Calculated properties

According to r2SCAN, YZnSn2 (space group P4/nmm) ((001) biaxial strain, ε = -0.5%) has an average volume per atom of 23.1 Å³/atom. At the PET-OMat-S (machine-learned potential) level, Ag5Sn (space group P-62m) ((0001) biaxial strain, ε = -1%) shows an average volume per atom of 18.7 Å³/atom. At the mBEEF level, Rb2AgRhH6 (space group P-3m1) ((0001) biaxial strain, ε = -3%) shows an average volume per atom of 15.9 Å³/atom. According to PET-OMat-S (machine-learned potential), Pd8Te (space group I4/mmm) has an average volume per atom of 15.9 Å³/atom. According to LDA+SOC, Hf3TaC (space group Pm-3m) has an average volume per atom of 17.2 Å³/atom. According to rigid-ion Morse (force field), Ba2SiGeO6 (space group P21) has an average volume per atom of 17.1 Å³/atom. According to r2SCAN, LaPdAs (space group F-43m) has an average volume per atom of 24.0 Å³/atom. At the Tersoff (force field) level, Si5C (space group Imm2) (at 4.5 GPa) (remark: doubtful: it relaxed to a cell whose proportions differ from the given one's by over 8%) shows an average volume per atom of 15.4 Å³/atom. At the SOGGA level, InAl4AsSb4 (space group R3m) (+1.5% [11-20] uniaxial strain) shows an average volume per atom of 28.9 Å³/atom. At the MACE-MPA-0 (machine-learned potential) level, Ga2AlBP4 (space group Amm2) (-3% [010] uniaxial strain) shows an average volume per atom of 18.2 Å³/atom. At the r2SCAN level, ε-TiO ((0001) biaxial strain, ε = +1.5%) shows an average volume per atom of 10.5 Å³/atom. In the lab, unstrained TiO (Fm-3m) shows a volume of 9.11 Å³/atom (diffraction). At the LDA level, CuAuSn (space group I4/mmm) ((001) biaxial strain, ε = +1.5%) shows an average volume per atom of 17.5 Å³/atom.